First-principles data

Ge2BiSb3Te8 in Pm (+2% biaxial strain in the (001) plane) was studied in PBE0@PBE (remark: doubtful: the step to a band edge, which was taken from another method's bands, may not hold here), where its calculated smallest direct gap equals 0.934 eV.
In3GaAl2N6 in P3m1 was studied in GGA-PBEsol, where its calculated smallest direct gap equals 0.240 eV.
NaLi2CuTiSe4 in P-42m (at 2 GPa) was studied in SCAN, where its calculated smallest direct gap equals 2.130 eV.
Within r2SCAN+D3(BJ), antifluorite Li2O is found to have a calculated smallest direct gap of 6.125 eV.
BaH2GeO4 in I-42d (on the lattice of SrH2GeO4) was studied in LDA, where its calculated smallest direct gap equals 4.759 eV.
Within B3LYP, ordered Al0.75Ga0.25Sb in P-43m (at 6 GPa) is found to have a calculated smallest direct gap of 1.909 eV.
NaSbBr2Cl2 in Pm (+3% biaxial strain in the (100) plane) was studied in PBE0@PBE, where its calculated smallest direct gap equals 3.684 eV.
Ta3SbO10 in Pmm2 was studied in r²SCAN, where its calculated smallest direct gap equals 2.172 eV.
rock-salt BaO in Fm-3m was studied in HSE, where its calculated smallest direct gap equals 3.413 eV. Experimentally, it has a smallest direct gap of 3.98 eV (NaCl type, single crystal, 2 K, direct gap at X point).
Within GGA-PBE, pyrite-type HAlO2 (+1.6% uniaxial strain along [001]) is found to have a calculated smallest direct gap of 5.451 eV.
ordered Sn0.25Ge0.75Se0.75Te0.25 in Pm was studied in HSE, where its calculated smallest direct gap equals 1.030 eV.
ordered WS1.5Se0.5 in Cm was studied in GFN1-xTB (tight binding), where its calculated smallest direct gap equals 1.981 eV.
Within r²SCAN, SnS2 in I-42d is found to have a calculated smallest direct gap of 2.362 eV. In experiments on SnS2 (P-3m1), the smallest direct gap is 2.88 eV (optical measurement).
CaSn2ZnO4 in P4mm was studied in optB88-vdW, where its calculated smallest direct gap equals 1.845 eV.
ordered Sc0.6In0.4N in Immm was studied in GGA-PBEsol, where its calculated smallest direct gap equals 1.020 eV.
K2Se in P63/mmc was studied in GGA-PBEsol, where its calculated smallest direct gap equals 1.693 eV.
PbB2GeO6 in R-3 (-0.5% biaxial strain in the (0001) plane) was studied in GGA-PBE, where its calculated smallest direct gap equals 4.170 eV.
Within GW (G0W0@PBE), α-GeSe (-1.6% biaxial strain in the (100) plane) is found to have a calculated smallest direct gap of 0.914 eV. When unstrained GeSe (Pnma) is measured, the smallest direct gap is 1.15 eV (single crystal, room-temperature absorption).
Within PBE+D3(BJ), InGaTe2 in P-6m2 is found to have a calculated smallest direct gap of 0.195 eV.
Within HSE, NaBiHf2O6 in P4mm is found to have a calculated smallest direct gap of 4.196 eV.
ZrSnS3Se in P3m1 was studied in HSE06@PBE, where its calculated smallest direct gap equals 2.204 eV.
Be3CS in P3m1 (-1.2% biaxial strain in the (0001) plane) was studied in HSE06@PBE, where its calculated smallest direct gap equals 2.982 eV.
ordered In0.5Ga0.25Al0.25P in R3m (at 1 GPa) was studied in r2SCANh, where its calculated smallest direct gap equals 1.825 eV.
beta-MgCl2 in P-3m1 was studied in HSE06@PBE, where its calculated smallest direct gap equals 6.944 eV. In experiments on MgCl2 (R-3m), the band gap is 9.2 eV.
SnMgS2 in P4mm was studied in GW (G0W0@PBEsol), where its calculated smallest direct gap equals 1.962 eV.
ScGa2Al3N6 in Cm was studied in HSE06+D3(BJ)-ATM, where its calculated smallest direct gap equals 4.382 eV.
Within GGA-PBE, SnGeO4 in Pnc2 is found to have a calculated smallest direct gap of 1.068 eV.
Within GGA-PBE, HfGeO4 in P-4m2 is found to have a calculated smallest direct gap of 1.227 eV.
CsCl-type CsI in Pm-3m (at 8 GPa) was studied in PBE0@PBE, where its calculated smallest direct gap equals 5.220 eV. In the lab, CsI (Pm-3m) at ambient pressure shows a band gap of 6.37 eV.
CdS in P63mc was studied in GGA-PBE, where its calculated smallest direct gap equals 1.153 eV. Experimentally, CdS (F-43m) has a band gap of 2.5 eV.
Within GGA-PBEsol, 2H-AgCoO2 in P63/mmc (+1.5% biaxial strain in the (0001) plane) is found to have a calculated smallest direct gap of 0.466 eV.
Within GW (G0W0@PBEsol), KNbO3 in Pm-3m is found to have a calculated smallest direct gap of 3.297 eV.